First-principles data

Formula & Symmetry & Case & Theory & Remark & Result & observed \\
\hline
MoYLa$_{2}$O$_{6}$ & P1 & - & PBEsol & not the ground state & total magnetic moment per atom 0.30 μB/atom & - \\
WRu3 & P63/mmc & - & HSE06 & - & volume 13.8 Å3/atom & - \\
Zn$_{2}$Cd$_{2}$S$_{3}$Te & R3m & -2% (0001) biaxial strain & HSE06 & - & calculated band gap 0.35 eV & - \\
PtIrTi$_{4}$ & P4/mmm & - & LDA (VWN) & - & DOS within ~0.2 eV of E$_{F}$ 0.559 states/eV per atom & - \\
AuBS$_{2}$ & P2$_{1}$ & - & PET-OMAD-S (machine-learned potential) & - & polycrystalline shear modulus in the Voigt-Reuss-Hill approximation 35.79 GPa; E$_{VRH}$ 90.34 GPa; Poisson's ratio (Voigt–Reuss–Hill average) 0.262; speed of sound (longitudinal, polycrystalline) 4.143 km/s; S-wave velocity of the polycrystalline material 2.352 km/s; Debye temperature from elastic wave velocities 300.2 K & - \\
brownmillerite In$_{2}$Sr$_{2}$O$_{5}$ & - & -2.4% (100) biaxial strain & r2SCAN & - & a-axis length 16.27 angstrom; lattice parameter b 5.921 angstrom; lattice parameter c 5.697 angstrom; density 5.868 g cm⁻³; avg. NN distance r$_{NN}$ 2.148 angstrom; minimum distance from In to its nearest neighbors 2.026 angstrom & In2Sr2O5 (Ima2): a = 15.84, b = 6.049, c = 5.81 Å (diffraction, on the paper's own axes) \\
Pb$_{2}$PtCaO$_{6}$ & Cmmm & +4.5% uniaxial deformation along [100], cell otherwise fixed & PBEsol & without LO-TO splitting & maximum zone-center phonon frequency (no LO-TO splitting) 562 cm^-1 & - \\
GaAu$_{2}$BaGe & F222 & - & r2SCAN+rVV10 & - & volume 22.7 Å3/atom & - \\
AlN & Fm-3m & - & PBEsol & - & bulk modulus 262 GPa & bulk modulus = 221 GPa (rocksalt) \\
V$_{5}$Si & Cmmm & at 4.5 gigapascals & PBEsol & - & DOS within ~0.2 eV of E$_{F}$ 0.947 states/eV per atom & - \\
CaPtAs2O8 & C2/m & -1% biaxial strain in the (001) plane & r2SCAN & - & volume 12.8 Å3/atom & - \\
CdZn$_{3}$MgTe$_{5}$ & P1 & - & PET-OMat-S (machine-learned potential) & - & volume 31.8 Å3/atom & - \\